DFT results

IrTi [Pmma] by PBEsol -> atomic volume 14.7 Å³/atom [measured: IrTi (P4/mmm): volume 15.21 Å³/atom (diffraction)]
Pt3Rh [Pm-3m] by AM05 -> atomic volume 14.6 Å³/atom
BaSb2Al2O7 [R32] by PBEsol -> atomic volume 17.1 Å³/atom
Pb3Sn3S2Se4 [C2], +1% (010) biaxial strain by N12 -> atomic volume 27.6 Å³/atom
ordered TiGe0.5Si1.5 [Pmm2] by LDA -> atomic volume 14.0 Å³/atom
CdBa2Te2F2 [P-4m2] by LDA -> atomic volume 26.4 Å³/atom
AuAgRu4Y6 [I4/mmm] by WC -> atomic volume 20.1 Å³/atom
Cu2CdSnS2Se2 [C2] by r2SCAN -> atomic volume 22.8 Å³/atom
AlPt2Sr2 [Immm] by PBEsol -> atomic volume 23.2 Å³/atom
MgCN2 [Pnma] by PET-OMat-S (machine-learned potential) -> atomic volume 10.9 Å³/atom
AlZnLu [Imma] by PET-OMAD-S (machine-learned potential) -> atomic volume 18.0 Å³/atom
PbSi4C [Imm2] by mBEEF -> atomic volume 19.0 Å³/atom
ordered CdS0.25Te0.75 [P3m1] by r2SCAN -> atomic volume 32.7 Å³/atom
MgCs2H4 [I4/mmm], uniaxial strain ∥ [100]: +1.6% by PBEsol -> atomic volume 18.9 Å³/atom [measured: unstrained MgCs2H4 (Pnma): volume 23.59 Å³/atom (diffraction)]
Cu4Ni [I4/m] by LDA -> atomic volume 10.6 Å³/atom
AgPdRhTa [Pmmm] by HSE12 -> atomic volume 15.5 Å³/atom
RbK2ReO4 [I-4] by PBEsol -> atomic volume 19.2 Å³/atom
In4N3As [P3m1], -2.4% uniaxial strain along [0001] by PBEsol -> atomic volume 17.9 Å³/atom
PdAu2InSb [P3m1] by HISS (remark: doubtful: it relaxed to a cell whose proportions differ from the given one's by over 8%) -> atomic volume 20.6 Å³/atom
A15 V3Pt [Pm-3n], -1.5% uniaxial strain along [110] by MEAM (force field) -> atomic volume 14.0 Å³/atom [measured: unstrained V3Pt (Pm-3n): volume 13.89 Å³/atom (diffraction)]
InSc2Y3N6 [P4/mmm] by HSE12 -> atomic volume 13.2 Å³/atom
L10 MnPd [P4/mmm] by PBEsol -> atomic volume 13.9 Å³/atom [measured: volume 14.84 Å³/atom (diffraction)]
CuTe2S [Cm] by PBEsol -> atomic volume 22.7 Å³/atom
NbSiC2 [P63mc] by SevenNet-l3i5 (machine-learned potential) -> atomic volume 12.4 Å³/atom